| crystal | space group | system | method | remark | result | lab value |
|---|---|---|---|---|---|---|
| pyrite-type CdSe₂ | - | (001)-oriented surface, 6.7 Å film | DFT (PBE) | - | theoretical band gap 0.81 eV | - |
| AlIn₂Ga₃As₆ | No. 157 | (101̄0)-oriented surface, 12.3 Å film | DFT (PBEsol) | - | surface energy 0.54 J/m2 | - |
| ordered In₀.₅Ga₀.₁Al₀.₄As₀.₂Sb₀.₈ | No. 5 | - | DFT (PBEsol) | - | energy of mixing from Ga3Al2AsSb4 and In3Al2AsSb4 in the Imm2 structure 3.717 meV/atom | - |
| ordered Sn₀.₂₅Ge₀.₇₅SSe | - | two-dimensional (2D) nanosheet | DFT (PBE) | - | energy of formation -0.17 eV/atom | - |
| PdNiGe₂ | - | thin film exposing the (100) face, about 9 Å thick (on the ordered crystal's own axes) | r2SCAN meta-GGA | - | density of states within about 0.2 eV of the Fermi level 0.461 states/eV per atom | - |
| fcc Ti | - | neutral boron interstitial defect, 27-atom cell, from the pure elements | DFT (PBE) | - | defect formation energy -0.57 eV | - |
| BaTiO₃ | No. 38 | neutral titanium vacancy defect, 30-atom cell | DFT (PBE) | - | theoretical widest gap near the Fermi level 2.520 eV; theoretical gap between filled and empty levels 0.000 eV | undoped BaTiO3 (P4mm): band gap 3.25 eV |
| NbSiC2 | - | (11-20) film, about 8 Å thick, with Ta for the outermost Nb | optB88-vdW | - | density of states at the Fermi level 0.245 states/eV per atom | - |
| Hf2S3Se | P3m1 | - | DFT-LDA | doubtful | density of states within about 0.4 eV of the Fermi level 0.237 states/eV per atom | - |
| nickeline (NiAs) | - | (101̄0)-oriented surface, 12.6 Å film | DFT (PBE) | - | mean distance to the nearest neighbour 2.410 Å; distance between the film's outermost nuclei 11.30 Å; shortest distance between two atoms 2.382 Å | - |
| zinc-blende InSb | - | (110)-oriented surface, 13.7 Å film | DFT (PBE) | doubtful: it includes the strain energy of another functional's geometry | surface energy 0.34 J/m2 | - |
| AlN | Fm-3m | (110) surface, 7.2 Å film | PBE+D4 | - | theoretical smallest direct gap 0.752 eV | AlN (F-43m): smallest direct gap 5.93 eV (film, spectroscopic ellipsometry) |
| Si₅C | No. 44 | - | DFT (PBEsol) | - | volume 16.3 Å³/atom | - |
| GaBi | - | (110) film, about 9 Å thick, with Sb for the outermost Bi | HSEsol | - | theoretical band gap 0.69 eV | - |
| perovskite-type LaRh₃B | - | phosphorus substitutional on boron, 1 in 8 | r2SCAN meta-GGA | doubtful | density of states within about 0.4 eV of the Fermi level 0.447 states/eV per atom | - |
| BaCu₃Ga₄ | No. 123 | neutral copper vacancy defect (8-fold site), 32-atom cell, from the pure elements | PET-OMAD-S (machine-learned potential) | - | defect formation energy 0.78 eV | - |
| ZnAl2O4 spinel | Fd-3m | - | DFT (PBE) | doubtful: it includes the strain energy of another functional's geometry | energy of formation -2.62 eV/atom | formation enthalpy -2067 kJ/mol (cubic) |
| ordered InSb₀.₂₅As₀.₇₅ | No. 8 | - | r2SCAN meta-GGA | - | mean distance from Sb to its 4 nearest neighbours 2.797 Å | - |
| vacancy-ordered double perovskite Rb2TeCl6 | Fm-3m | (111) surface, 18.3 Å film | SevenNet-l3i5 (machine-learned potential) | - | surface energy 0.03 J/m2 | - |
| ordered Zr₀.₂₅Ti₀.₇₅O₂ | No. 6 | - | DFT-LDA | - | lattice constant a 5.987 Å; lattice constant b 3.752 Å; lattice constant c 9.121 Å; β of the conventional cell 90.85 ° | - |
| ordered NbS₀.₇₅Se₁.₂₅ | No. 156 | - | GFN1-xTB (tight binding) | - | density of states within about 0.4 eV of the Fermi level 1.039 states/eV per atom | - |
| TiCrO4 | Cmmm | (010) surface, 9.7 Å film | DFT (PBE) | - | net moment 0.33 μB/atom | - |
| α-GaN | - | (101̄0)-oriented surface, 13.8 Å film | r2SCAN meta-GGA | - | theoretical smallest direct gap 2.163 eV | bulk GaN (hexagonal, P63mc): band gap 3.4 eV |
| fcc Sr | - | - | PBEsol+D3(BJ) | - | volume 48.7 Å³/atom | volume 56.32 Å³/atom (diffraction) |
| tetragonal WSi2 | I4/mmm | (001) surface, 11.7 Å film | WC | doubtful: it includes the strain energy of another functional's geometry | surface energy 2.71 J/m2 | - |
| ordered Hf₀.₅Zr₀.₅SeTe | No. 10 | two-dimensional (2D) nanosheet, 1 layer | DFT-LDA | - | density of states within about 0.2 eV of the Fermi level 0.200 states/eV per atom | - |
| rock-salt TiN | No. 225 | (001)-oriented surface, 12.7 Å film | DFT (PBE) | - | mean distance to the nearest neighbour 2.077 Å; distance between the film's outermost nuclei 10.74 Å; shortest distance between two atoms 1.986 Å | - |
| ordered Ga₀.₅Al₀.₅Te | No. 156 | two-dimensional (2D) nanosheet, 3 layers | HSE06@PBE | - | theoretical band gap 1.43 eV | - |
| BiSb₃Se₂Te₄ | - | neutral selenium vacancy defect (next to 1 Bi and 5 Sb) in a sheet, 20-atom cell | HSE06@PBE | - | electron affinity 3.97 eV | - |
| CsYHgSe3 | Cmcm | - | r2SCAN meta-GGA | - | volume 32.0 Å³/atom | volume 30.65 Å³/atom (153 K, diffraction) |
| YAlSc4In2N8 | C2/m | - | DFT-LDA | - | theoretical band gap 1.02 eV | - |
| ordered Mg₀.₅Cd₀.₅I₂ | - | neutral magnesium antisite on the cadmium site in a sheet, 36-atom cell | HSE06 hybrid DFT | - | ionization energy 6.97 eV | - |